LuRu3B2 (P6/mmm): calculated and measured properties

Volume. In the lab it is 12.88 Å³/atom (diffraction). Calculations give 12.85 Å³/atom with r2SCAN, 12.73 Å³/atom with HSE06, 13.14 Å³/atom with MACE-MPA-0 (machine-learned potential), 13.05 Å³/atom with PBE, 12.84 Å³/atom with r²SCAN+SOC, 12.66 Å³/atom with PBEsol, 12.81 Å³/atom with GAM and 13.01 Å³/atom with PET-OMat-S (machine-learned potential).